Calculated properties

- spinel MgRh2O4: PET-OMat-S (machine-learned potential) volume 11.5 Å³ per atom [experimental value: volume = 11.08 Å³/atom (diffraction)]